First-principles data

CoCu (P-3m1) by DFT (PBEsol) => mean atomic volume 10.8 Å³ per atom
corundum-type Ga2O3 by hybrid DFT (HSE06) => K_HSE06 236 GPa, HSE06 shear modulus G 103 GPa, Young's modulus calculated with HSE06 271 GPa [experimental value: bulk modulus = 220 GPa (powder, synchrotron X-ray diffraction in a diamond-anvil cell); Ga2O3 (C2/m): shear modulus = 79.9 GPa (single crystal, resonant ultrasound spectroscopy); Ga2O3 (R-3c): Young's modulus = 283.4 GPa (film, (0001) face, nanoindentation)]
AlLiPt2 (P4/mmm), (1 1 2) facet by DFT (r2SCAN) => surface energy 1.71 J m-2
AuSbSr (I4_1md) by r²SCAN+rVV10 => bulk modulus B 59 GPa